DFT results

Experimentally, Hf (P63/mmc) has a shear modulus of 54.7 GPa (298 K, ultrasonic interferometry), a Young's modulus of 140 GPa (298 K), a C11 of 181 GPa (experimental value quoted from Landolt-Börnstein), a C12 of 77.2 GPa (single crystal, 300 K) and a C13 of 66.1 GPa (α, hcp, single crystal, 298 K, adiabatic). At the DFT (PBEsol) level, hcp Hf shows a density of states within about 0.2 eV of the Fermi level of 0.794 states/eV per atom, a shear modulus (Hill average) of 55.61 GPa, a Young's modulus (Hill average) of 143.7 GPa, an elastic constant C11 of 189.4 GPa, an elastic constant C12 of 76.51 GPa and an elastic constant C13 of 74.27 GPa. At the DFT (r2SCAN) level, L10 AuCu (P4/mmm) shows a density of states within about 0.2 eV of the Fermi level of 0.285 states/eV per atom, a mean Fermi velocity of 10.72 10⁵ m/s, a Drude plasma energy (mean over directions) of 8.809 eV, a Drude plasma energy (in the basal plane) of 8.944 eV, a Drude plasma energy (along c) of 8.534 eV and a resistivity times mean free path, ρλ (mean over directions) of 7.917 10⁻¹⁶ Ω m². At the SCAN level, cubic LiGaGe (F$\bar{4}$3m, cubic) (on the lattice of LiAlGe) shows a density of states within about 0.2 eV of the Fermi level of 0.019 states/eV per atom. According to RPBE, silver subfluoride (Ag2F) (P-3m1) has a density of states within about 0.2 eV of the Fermi level of 0.119 states/eV per atom. When K (Im-3m) is measured, the plasma energy is 3.72 eV (bcc, optical). At the DFT (LDA) level, bcc K shows a density of states within about 0.2 eV of the Fermi level of 0.668 states/eV per atom, a mean Fermi velocity of 8.568 10⁵ m/s, a Drude plasma energy (mean over directions) of 4.695 eV and a resistivity times mean free path, ρλ (mean over directions) of 19.16 10⁻¹⁶ Ω m². At the TPSS level, rhombohedral AgCuAl$_2$ (R3m, rhombohedral) shows a density of states within about 0.2 eV of the Fermi level of 0.277 states/eV per atom and a mean Fermi velocity of 9.079 10⁵ m/s. According to BLYP, trigonal TaNbCN (P3m1, trigonal) (on the lattice of TaMoCN) has a density of states within about 0.2 eV of the Fermi level of 0.515 states/eV per atom and a mean Fermi velocity of 4.041 10⁵ m/s. At the WC level, SrAl2Ge2 (P-3m1) shows a density of states within about 0.2 eV of the Fermi level of 0.121 states/eV per atom.